Simulation summary

When diantimony tritelluride (C2/c, No. 15) (at 2 GPa) is calculated with r2SCAN+rVV10, the calculated energy gap is 0.00 eV. Measurements on Sb2Te3 (tetradymite, R-3m) at ambient pressure find a band gap of 0.3 eV (298 K).

We ran rigid-ion Morse (force field) on TiMgGeO$_{5}$ (Amm2, No. 38) (+2.4% biaxial strain in (010), no Poisson relaxation) and found that its E$_{strained}$ − E$_{unstrained}$ is 12.24 meV atom⁻¹ and its average in-plane stress (tensile positive) is 6.812 GPa.

We ran EAM (force field) on PtCoPd6 (R-3m) (remark: without LO-TO splitting) and found that its maximum zone-center phonon frequency (no LO-TO splitting) is 195 cm-1.

We ran rev-vdW-DF2 on WAu$_{2}$S$_{4}$ (P-42m, No. 111) and found that its lattice constant a is 5.729 Å, its unit cell dimension c is 5.248 Å, its crystallographic density D$_{x}$ is 6.805 g/cm³ and its mean nearest-neighbour distance is 2.337 Å.

When zirconium(III) nitride (P6$_{3}$/mmc, No. 194) (uniaxial [11-20] strain of +1.5%, laterally clamped) is calculated with DFT-LDA (remark: doubtful), the Fermi-surface average of v$_{F}$ is 4.701 10⁵ m/s.

When Cu$_{4}$Fe$_{10}$MnGe$_{5}$ (R-3m, No. 166) is calculated with GGA-PBE, the lattice constant a is 4.077 Å and the unit cell dimension c is 49.83 Å.

When Cd$_{5}$MgSe$_{6}$ (P3m1, No. 156) is calculated with PET-OMAD-S+D3(BJ) (machine-learned potential), the softest optical mode frequency at q = 0 (negative if unstable) is 19.03 cm-1.

We ran GGA-PBE on ordered LiTa$_{0.5}$Nb$_{0.5}$O$_{3}$ (P4/m, No. 83) and found that its electron band mass is 0.46 mₑ.

We ran SevenNet-0 (machine-learned potential) on Pt$_{3}$Se$_{4}$Te$_{2}$ (P-3m1, No. 164) (P-3m1 atomic arrangement with 67% mixed pairs) (remark: doubtful: it includes the strain energy of another functional's geometry) and found that its relative energy E$_{rel}$ (reference: P3m1 ordering) is -3.595 meV atom⁻¹.

When ordered Mg$_{0.5}$Cd$_{0.5}$S (R-3m, No. 166) (at 4 GPa) is calculated with r2SCAN+D3(BJ), the calculated minimum direct band gap is 2.211 eV.

When AlIn$_{2}$N$_{3}$ (Imm2, No. 44) (-2.4% [001] uniaxial strain) is calculated with GGA-PBEsol, the calculated energy gap is 0.60 eV.

When vacancy-ordered double perovskite cesium hexachloroplatinate(IV) is calculated with PBE0@PBE, the calculated energy gap is 4.16 eV. In experiments on it, the optical gap is 2.16 eV (powder).